{"formula": "ilmenite-type NiTiO3", "xc": "PBE0", "remark": "the highest of several in any direction", "LO phonon at Γ [cm⁻¹]": 796}
{"formula": "neighborite (NaMgF3)", "xc": "revPBE", "formation energy [eV per atom]": -3.12, "expt.": "formation enthalpy -1702 kJ/mol, or -3.527 eV/atom (powder, 298 K, precipitation calorimetry)"}
{"formula": "monoclinic K2EuGeSe5", "sg": "P2_1/c, monoclinic", "xc": "vdW-DF3-opt2", "volume [Å³ per atom]": 28.3, "expt.": "volume 29.22 Å³/atom (167 K, diffraction)"}
{"formula": "orthorhombic RbSb", "sg": "P2_12_12_1, orthorhombic", "xc": "HSE06", "formation energy [eV per atom]": -0.49, "expt.": "formation enthalpy -100 kJ/mol, or -0.5182 eV/atom (298.15 K, National Bureau of Standards selected value)"}
{"formula": "chalcopyrite CdSnAs2", "sg": "I-42d", "xc": "revPBE", "longitudinal speed of sound [km/s]": 3.74, "transverse speed of sound [km/s]": 2.06, "Debye temperature [K]": 218, "expt.": "transverse speed of sound 2.06 km/s, Debye temperature 234 K (from lattice thermal conductivity and specific heat near 4 K)"}
{"formula": "monoclinic Rb3Nb2AsSe11", "sg": "Cc, monoclinic", "xc": "rVV10", "volume [Å³ per atom]": 29.8, "expt.": "volume 29.12 Å³/atom (diffraction)"}
{"formula": "goslarite (ZnSO4·7H2O)", "xc": "B3LYP", "volume [Å³ per atom]": 9.3}
{"formula": "MgZn2-type ScOs2", "xc": "MS2", "lattice constant a [Å]": 5.165, "lattice constant c [Å]": 8.462, "expt.": "a = 5.188, c = 8.505 Å (MgZn2 type (C14))"}
{"formula": "A15 Ti3Au", "xc": "AM05", "magnetic moment [μB per atom]": 0.00}
{"formula": "body-centered cubic Nb", "xc": "PBEsol", "elastic constant C33 [GPa]": 265, "elastic constant C44 [GPa]": 15.7, "elastic constant C66 [GPa]": 15.7, "expt.": "C44 29 GPa (bcc, single crystal, 300 K, adiabatic)"}
{"formula": "monoclinic CuF2", "xc": "revTPSS", "remark": "in its own antiferromagnetic order", "magnetic moment [μB per atom]": 0.00}
{"formula": "half-Heusler GdPdBi", "xc": "vdW-DF-cx", "bulk modulus [GPa]": 85}